First-principles data

α-LiBNH<sub>5</sub>, holes
functional: HSE06+SOC
Seebeck coefficient at 600 K (doping 1e+18 per cm³): 773 μV/K
Seebeck coefficient at 600 K (doping 1e+19 per cm³): 575 μV/K
Seebeck coefficient at 600 K (doping 1e+20 per cm³): 376 μV/K
Seebeck coefficient at 600 K (doping 1e+21 per cm³): 179 μV/K

Cu1 Nb3 O8 [P2<sub>1</sub>/c]
functional: r2SCAN
volume: 12 Å³/atom
expt.: volume = 11.67 Å³/atom (diffraction)